DFT results

Formula & Space group & System & Functional & Remark & Computed band gap [eV] & expt. \\
\hline
VWRh6 & P4/mmm & - & HSEsol & - & 0.00 & - \\
rhombohedral GeTe & - & - & WC & doubtful: the k-points may have missed a band edge, or a crossing of bands & 0.43 & band gap = 0.6 eV (distorted rock salt) \\
Al2BNP2 & Cm & - & hybrid DFT (HSE06) & - & 0.95 & - \\
delta-NbNi3 & - & -1.6% (010) biaxial strain & hybrid DFT (HSE06) & - & 0.00 & - \\
K2NiF4-type Ba2ZrO4 & - & P = 3 GPa & B3LYP & - & 5.01 & - \\
YScTi & I4mm & - & hybrid DFT (HSE06) & - & 0.00 & - \\
CdSbO2F & P2_1/m & - & hybrid DFT (HSE06) & - & 3.20 & - \\
InAl4PAs4 & R3m & -0.75% uniaxial strain along [0001] & HISS & - & 1.75 & - \\